Simulation summary

In the lab, CuCr2S4 (Fd-3m) shows a volume of 16.88 Å³/atom (diffraction). DFT-PBEsol gives cubic CuCr2S4 (Fd-3m) (started as I41/amd) a volume of 16.2 Å³ per atom.

TASK gives RaSb2O6 (P-31m) a computed band gap of 4.54 eV.

vdW-DF-cx gives rhombohedral CSi5 (R32) (+1% biaxial strain in the (0001) plane) a computed smallest direct gap of 0.978 eV.

DFT-r2SCAN predicts that orthorhombic MgPb2SeTe2 (Immm) has a hole mass (harmonic mean over directions) of 0.231 m_e.

DFT-r2SCAN gives monoclinic MoWCoNi2Si4 (C2) (C2 order with 0% unlike pairs) a density of states within about 0.4 eV of the Fermi level of 0.463 states/eV per atom and an energy relative to the Cm order of -0.732 meV/atom.

SCAN gives cubic Y2Si2O7 (Fd-3m) (+0.5% uniaxial strain along [110]) (remark: doubtful) a mean electron effective mass of 1.31 electron masses.

As measured, unstrained P4S9 (P21/c) has a volume of 25.03 Å³/atom (diffraction). rVV10 predicts that monoclinic P4S9 (P21/c) (+1% uniaxial strain along [100]) has a volume of 24.9 Å³ per atom.

DFT-HSE06 gives AuNiS2 (P2/c) a computed band gap of 0.00 eV.

r2SCAN+rVV10 gives SnGe6Se3Te4 (R3m) (+1.5% biaxial strain in the (0001) plane) a strain normal to the (0001) plane of -1.761 %.

DFT-r2SCAN predicts that orthorhombic CaPb2Te3 (Immm) (on the lattice of CaSn2Te3) has a transverse speed of sound in a polycrystal of 1.957 km/s and an elastic Debye temperature of 202.8 K.

HSE12s predicts that Ca3CuN2O (P4/mmm) (+1% uniaxial strain along [001]) has a volume of 14.9 Å³ per atom.

LAK gives tetragonal SbSO (I4/mmm) a formation energy of -0.77 eV per atom.

DFT-r2SCAN predicts that NbWMn4 (P-3m1) (+2% biaxial strain in the (0001) plane) (remark: doubtful: the average over energy may be far from the value at the Fermi level itself, and can even change the other way) has a density of states within about 0.4 eV of the Fermi level of 1.346 states/eV per atom.

r2SCAN+D3(BJ) gives rhombohedral ordered BeZnS0.5Te1.5 (R3m) (+3.38% shear strain between [11-20] and [0001]) a computed band gap of 1.22 eV.

PBEsol+DMFT gives tetragonal Fe2ZnSi (P4/mmm) (+4.5% uniaxial strain along [001]) a largest lasting moment of a d shell in the paramagnet of 0.568 μB, a largest instantaneous moment of a d shell of 1.725 μB and a mass enhancement of the quasiparticles of 1.697.

r2SCAN+rVV10 gives orthorhombic WMoRu5Ag (Amm2) (remark: doubtful: the average over energy may be far from the value at the Fermi level itself, and can even change the other way) a density of states within about 0.2 eV of the Fermi level of 0.747 states/eV per atom.

r2SCAN+D3(BJ) gives rhombohedral PtZr2S3Se3 (R3) (remark: doubtful) a mean electron effective mass of 1.13 electron masses.

DFT-HSE06 predicts that monoclinic C14H24CoN2O15As4 (C2/c) (on the lattice of C14H24CoN2O15P4) (remark: doubtful: the run may have ended in a false, metastable or unconverged electronic or spin state) has a computed band gap of 3.38 eV.

PET-OMAD-S (machine-learned potential) predicts that orthorhombic RhAlCu2 (Pmm2) has a lowest optical phonon at the zone centre (negative if imaginary) of 83.84 cm⁻¹.

DFT-PBEsol predicts that trigonal NiPtF6 (P312) has a largest spin moment on one atom of 1.588 μB.

DFT (LDA) gives cubic Ba3PbO5 (P-43m) a mean electron effective mass of 0.39 electron masses.

HISS+SOC gives tetragonal Hf2Ge (I4/mcm) (+1.6% biaxial strain in the (110) plane) (remark: doubtful) a density of states within about 0.2 eV of the Fermi level of 0.344 states/eV per atom.

In the lab, In7Te10 (R32) at ambient pressure shows a = 14.873, c = 18.91 Å (diffraction). DFT-r2SCAN predicts that rhombohedral In7Te10 (R32) (at 4.5 GPa) has a lattice constant a of 14.36 Å, a lattice constant c of 18.48 Å, a density of 6.278 g/cm³, a mean distance to the nearest neighbour of 2.740 Å, a shortest distance from Te to its first shell of neighbours of 2.703 Å and a longest distance from Te to its first shell of neighbours of 2.833 Å.

DFT-PBEsol predicts that monoclinic In2Al2BP5 (Cm) has a formation energy of -0.25 eV per atom.

DFT-PBEsol gives orthorhombic RhCu2Al4 (Cmmm) (+1% biaxial strain in the (001) plane) a density of states within about 0.2 eV of the Fermi level of 0.243 states/eV per atom and a mean in-plane stress, positive in tension of 2.637 GPa.

DFT-r2SCAN predicts that orthorhombic NbWMo2Si2Ge6 (Imm2) has a density of states within about 0.4 eV of the Fermi level of 0.276 states/eV per atom.

DFT-r2SCAN predicts that orthorhombic Sr2Cu2O5 (Pbam) (-1.2% uniaxial strain along [100]) has a longest distance from Cu to its first shell of neighbours of 2.075 Å and a mean transverse strain of 0.328 %.

DFT-r2SCAN predicts that monoclinic ordered CdAl1.5Ga0.5Se4 (C2) has a mean electron effective mass of 0.20 electron masses.

PBEsol+DMFT gives tetragonal MnNb2O6 (P42/mnm) a largest lasting moment of a d shell in the paramagnet of 4.789 μB and a largest instantaneous moment of a d shell of 4.812 μB.

DFT-r2SCAN gives rhombohedral Sn2Mg3S4Se (R3m) a hole mass (harmonic mean over directions) of 2.082 m_e.

DFT-PBEsol gives Cd5SnS5Se (Cm) (on the lattice of Cd5ZnS5Se) a mean electron effective mass of 0.42 electron masses.

DFT-PBEsol predicts that orthorhombic ordered MgPbS1.5Se0.5 (Cmm2) (remark: doubtful) has a mean electronic relative permittivity of 6.374 and a long-wavelength refractive index (mean over directions) of 2.525.